First-principles data

Calculations on TaNbN2 in P-6m2 (at 6 GPa) with vdW-DF-C09 yield a V/N of 10.4 Å³/atom.
Calculations on Ti5Se4 in I4/m with PET-MAD-S 1.6 (machine-learned potential) yield a V/N of 18.2 Å³/atom.
With DFT (PBE), we obtain for wurtzite GaSb in P63mc a V/N of 30.0 Å³/atom.
With rev-vdW-DF2, we obtain for B2 ScCd a V/N of 21.8 Å³/atom.
Calculations on InGaPAs in P3m1 (at 3 GPa) with PET-OMAD-S (machine-learned potential) yield a V/N of 23.0 Å³/atom.
With DFT (PBE), we obtain for LiAgH3 in R3c a V/N of 9.6 Å³/atom.
Calculations on Si2GeSn in P-4m2 (+0.8% uniaxial strain along [110]) with GFN1-xTB (tight binding) yield a V/N of 25.0 Å³/atom.
With DFT (PBEsol), we obtain for W3MoO12 in P4 a V/N of 13.5 Å³/atom.
Calculations on tiemannite (mercury selenide) (+4.5% equibiaxial strain in (001)) with vdW-DF-cx yield a V/N of 29.6 Å³/atom. Measurements on unstrained HgSe (F-43m) find a volume of 27.98 Å³/atom (diffraction).
With DFT (PBEsol), we obtain for MnFePd3Ni3 in Pmmm (at 3 GPa) a V/N of 12.4 Å³/atom.
Calculations on Y2MnCoPb2 in P-4m2 with DFT (PBEsol) yield a V/N of 22.2 Å³/atom.
With PET-OMat-S (machine-learned potential), we obtain for NiCd4 in Im-3m a V/N of 22.8 Å³/atom.
Calculations on Al3NPAs in P3m1 with DFT (PBE) yield a V/N of 18.2 Å³/atom.
With DFT (PBEsol), we obtain for Co3NiGe2Si2 in Pm a V/N of 12.2 Å³/atom.
With r2SCAN+D3(BJ), we obtain for demicheleite-(Br) (bismuth sulfobromide) in Pnma (uniaxially strained by +3.6% along [010]) a V/N of 27.7 Å³/atom. When unstrained BiSBr (Pnma) is measured, the volume is 26.00 Å³/atom (diffraction).
Calculations on scandium tantalate in Pc (at 12 GPa) with DFT (PBEsol) yield a V/N of 10.1 Å³/atom.
With DFT (PBE), we obtain for SnGa2Te4 in I-4m2 (at 4 GPa) a V/N of 27.6 Å³/atom.
With DFT (PBEsol), we obtain for GeSi4C5 in I-4 a V/N of 10.7 Å³/atom.
With DFT (PBEsol), we obtain for HgZn3Te4 in Amm2 (uniaxially strained by -2% along [010]) a V/N of 29.3 Å³/atom.
With PBE+U, we obtain for Ca4Cr7O16 in Fmm2 a V/N of 16.7 Å³/atom.
With MACE-MPA-0 (machine-learned potential), we obtain for Pb3Ti2SnO9 in Cm (+1.5% equibiaxial strain in (001)) a V/N of 15.0 Å³/atom.
With PET-MAD-S 1.6 (machine-learned potential), we obtain for Li2PdIn in F-43m (uniaxially strained by +1.5% along [111]) a V/N of 16.1 Å³/atom.
With DFT (PBE), we obtain for SnGeO4 in Cmmm (uniaxially strained by +2% along [001]) a V/N of 11.2 Å³/atom.
With PET-OMat-S (machine-learned potential), we obtain for NbWRu2O8 in P2/m (+1.6% equibiaxial strain in (100)) (remark: doubtful: it relaxed to a cell whose proportions differ from the given one's by over 8%) a V/N of 11.6 Å³/atom.